With DFT (PBEsol), we obtain for Co4AuSc (space group F-43m, no. 216) a formation energy from the elements of -0.21 eV atom⁻¹. Calculations on Pt3SrSi2 (space group P6/mmm, no. 191) (on the lattice of SrPt3Ga2) with hybrid DFT (HSE06) yield a near-Fermi-level density of states (DOS, window half-width ≈ 0.2 eV) of 0.438 states/eV per atom. Calculations on AlInB2PAs3 (space group Cm) with hybrid DFT (HSE06) (remark: doubtful: the cell and its end members may not have kept one structure) yield an E_mix (ref. In2B2PAs3 and Al2B2PAs3, both Cm) of -4.683 meV/atom. Calculations on C3BrN (space group P21/m, no. 11) with rVV10 (remark: doubtful: it relaxed to a cell whose proportions differ from the given one's by over 8%) yield an atomic volume of 18.4 Å³/atom. With DFT (r2SCAN), we obtain for GaN (space group R3m) (remark: without LO-TO splitting) a highest phonon wavenumber at q = 0 (without LO–TO splitting) of 724 cm⁻¹. When GaN (F-43m) is measured, the highest zone-centre phonon is 552 cm⁻¹. Calculations on CuNa2KO2 (space group I4/mmm, no. 139) with DD-r²SCANH yield a calculated minimum direct energy gap of 5.370 eV. With r²SCAN-L, we obtain for ordered BeSiP0.5Sb1.5 (space group C2, no. 5) a formation energy from the elements of -0.04 eV atom⁻¹. Calculations on SnSrLi2Te3Se (space group Cm, no. 8) with DFT (PBEsol) yield an electron effective mass of 0.31 m_0. Calculations on GaHf2B6 (space group P6/mmm, no. 191) with TM yield an atomic volume of 9.5 Å³/atom. With DSH, we obtain for LuFCl2 (space group C2/c, no. 15) (at 8 GPa) a calculated minimum direct energy gap of 7.889 eV. Calculations on AlAu (space group P213, no. 198) with EAM (force field) yield an atomic volume of 17.5 Å³/atom. With PET-OMAD-S (machine-learned potential), we obtain for GaY2Ag (space group Fm-3m) a longitudinal wave velocity of the polycrystalline aggregate of 4.069 km/s, a transverse elastic wave velocity in the polycrystal of 2.172 km/s and a θD from elastic constants of 255.7 K.